| compound | space group | case | lab value | theory | remark | result |
|---|---|---|---|---|---|---|
| francium cesium iodide (FrCs3I4) | No. 65 | lattice parameters set to FrCs3Br4 values | - | DFT-r2SCAN | - | ⟨ε_∞⟩ 2.974; orientationally averaged refractive index in the long-wavelength limit 1.724 |
| RbCuS | I4/mmm | started as I-4m2 | - | r²SCAN+D4 | - | ⟨ε_∞⟩ 3.333; orientationally averaged refractive index in the long-wavelength limit 1.826; n_e − n_o -0.219 |
| MgLaCuP2 | P3m1 | -1.6% biaxial strain in the (11-20) plane | - | DFT-PBEsol | doubtful | ⟨ε_∞⟩ 14.60; orientationally averaged refractive index in the long-wavelength limit 3.821 |
| lithium iodide (LiI) | No. 194 | - | LiI (Fm-3m): electronic permittivity 3.8 (tabulated); LiI (NaCl type, Fm-3m): refractive index 1.96 (single crystal, at 470 nm) | DFT-r2SCAN | - | ⟨ε_∞⟩ 3.172; orientationally averaged refractive index in the long-wavelength limit 1.781; n_e − n_o 0.097 |
| chalcopyrite MgSiP2 | - | uniaxially strained by +2% along [110] | unstrained MgSiP2 (I-42d): electronic permittivity 7.423 (single crystal, in the basal plane, ellipsometry) | r²SCAN+D3(BJ) | - | ⟨ε_∞⟩ 7.755; orientationally averaged refractive index in the long-wavelength limit 2.785 |
| AuBSe2 | I-42d | - | - | DFT-r2SCAN | doubtful | ⟨ε_∞⟩ 11.20; orientationally averaged refractive index in the long-wavelength limit 3.346 |
| Br3 H2 I1 Tl2 | No. 42 | - | - | DFT-r2SCAN | - | ⟨ε_∞⟩ 4.295; orientationally averaged refractive index in the long-wavelength limit 2.072 |
| Ge1 Mg1 S4 Tl2 | No. 121 | - | - | DFT-PBEsol | doubtful | ⟨ε_∞⟩ 7.910; orientationally averaged refractive index in the long-wavelength limit 2.812 |
| strontium calcium lead selenide (SrCa2PbSe4) | No. 10 | - | - | DFT-r2SCAN | - | ⟨ε_∞⟩ 6.199; orientationally averaged refractive index in the long-wavelength limit 2.490 |
| potassium barium bismuth iodide (KBaBiI6) | No. 149 | - | - | DFT-r2SCAN | - | ⟨ε_∞⟩ 3.640; orientationally averaged refractive index in the long-wavelength limit 1.908; n_e − n_o -0.074 |
| Ge1 In1 K1 O6 Si1 | No. 5 | - | - | DFT-r2SCAN | - | ⟨ε_∞⟩ 3.088; orientationally averaged refractive index in the long-wavelength limit 1.757 |
| indium gallium aluminum phosphide (In3Ga2AlP6) | No. 25 | - | - | DFT-PBEsol | doubtful | ⟨ε_∞⟩ 10.54; average κ_L at room temperature 27.64 W/m-K; direction-averaged lattice contribution to the thermal conductivity at room temperature with every element isotopically pure 28.01 W/m-K; orientationally averaged refractive index in the long-wavelength limit 3.247 |
| H3 Li3 N2 | No. 6 | - | - | DFT (LDA) | - | ⟨ε_∞⟩ 3.402; orientationally averaged refractive index in the long-wavelength limit 1.845 |
| AgCd2InS4 | I-42m | - | - | DFT-PBEsol | doubtful | ⟨ε_∞⟩ 7.458; average κ_L at room temperature 3.941 W/m-K; in-plane (⊥ c) lattice thermal conductivity at room temperature 3.859 W/m-K; lattice thermal conductivity in the c direction at room temperature 4.105 W/m-K; direction-averaged lattice contribution to the thermal conductivity at room temperature with every element isotopically pure 3.974 W/m-K; orientationally averaged refractive index in the long-wavelength limit 2.731 |
| sodium lithium silver carbide (Na2LiAg3C6) | No. 155 | - | - | DFT-PBEsol | - | ⟨ε_∞⟩ 3.846; orientationally averaged refractive index in the long-wavelength limit 1.961; n_e − n_o 0.519 |
| zirconium platinum gallium antimonide (Zr2Pt2GaSb) | No. 122 | uniaxially strained by +0.8% along [110] | - | DFT-PBEsol | doubtful | ⟨ε_∞⟩ 17.69; orientationally averaged refractive index in the long-wavelength limit 4.206 |
| Li2RbPSe2S2 | Fmm2 | - | - | DFT-r2SCAN | - | ⟨ε_∞⟩ 4.098; orientationally averaged refractive index in the long-wavelength limit 2.025 |
| actinium lutetium oxide (AcLu3O6) | No. 8 | - | - | DFT-PBEsol | - | ⟨ε_∞⟩ 4.653; orientationally averaged refractive index in the long-wavelength limit 2.157 |
| C1 O3 Sr1 | No. 160 | - | C1 O3 Sr1 (Pnma): refractive index 1.61 (at 589 nm); C1 O3 Sr1 (strontianite, Pnma): size of the birefringence 0.15 (single crystal, at 589 nm) | DFT (LDA) | - | ⟨ε_∞⟩ 2.898; orientationally averaged refractive index in the long-wavelength limit 1.702; n_e − n_o -0.207 |
| B2 Mg1 S2 Se2 | No. 8 | - | - | DFT-PBEsol | - | ⟨ε_∞⟩ 6.376; orientationally averaged refractive index in the long-wavelength limit 2.525 |
| indium lead iodide (In2PbI6) | No. 146 | - | - | DFT-PBEsol | doubtful | ⟨ε_∞⟩ 6.520; orientationally averaged refractive index in the long-wavelength limit 2.553 |
| RbSnInBr4Cl2 | C2 | -2.4% biaxial strain in the (001) plane | - | DFT-r2SCAN | - | ⟨ε_∞⟩ 3.168; orientationally averaged refractive index in the long-wavelength limit 1.780 |
| cubic perovskite LaAlO3 | - | - | LaAlO3 (R-3c): refractive index 2 (at 1240 nm, spectroscopic ellipsometry); LaAlO3 (phase not stated): electronic permittivity 4 | PBEsol+D3(BJ) | - | ⟨ε_∞⟩ 4.848; orientationally averaged refractive index in the long-wavelength limit 2.202; n_e − n_o 0.000 |
| Ba4 O1 P2 | No. 64 | biaxial ε_∥ = +1%, (001) plane | - | AK13 | - | ⟨ε_∞⟩ 5.934; orientationally averaged refractive index in the long-wavelength limit 2.436 |
| rubidium oxide (RbO) | No. 64 | - | - | GAM | - | ⟨ε_∞⟩ 2.750; orientationally averaged refractive index in the long-wavelength limit 1.658 |
| silver titanium fluoride (Ag3TiF7) | No. 160 | - | - | DFT-PBEsol | - | ⟨ε_∞⟩ 3.968; orientationally averaged refractive index in the long-wavelength limit 1.992 |
| In1 K1 Mg2 S2 Se2 | No. 42 | - | - | DFT-r2SCAN | - | ⟨ε_∞⟩ 4.339; orientationally averaged refractive index in the long-wavelength limit 2.083 |
| indium zirconium fluoride (In2ZrF6) | No. 12 | uniaxially strained by -2% along [100] | - | DFT-r2SCAN | doubtful: the cell may not be fully relaxed | ⟨ε_∞⟩ 3.213 |
| Li4Mg2ZnCdAs4 | I-42m | - | - | DFT-PBEsol | doubtful | ⟨ε_∞⟩ 10.15; orientationally averaged refractive index in the long-wavelength limit 3.187 |
| cesium potassium bismuth oxide (CsKBi2O4) | No. 5 | - | - | HLE16 | - | ⟨ε_∞⟩ 3.122; orientationally averaged refractive index in the long-wavelength limit 1.767 |
| Al3 As2 Sb1 | No. 36 | - | - | DFT-PBEsol | doubtful | ⟨ε_∞⟩ 10.47; average κ_L at room temperature 24.45 W/m-K; direction-averaged lattice contribution to the thermal conductivity at room temperature with every element isotopically pure 24.69 W/m-K; orientationally averaged refractive index in the long-wavelength limit 3.236 |
| Al4As2PSb | I-4 | - | - | DFT-PBEsol | doubtful | ⟨ε_∞⟩ 10.00; orientationally averaged refractive index in the long-wavelength limit 3.163 |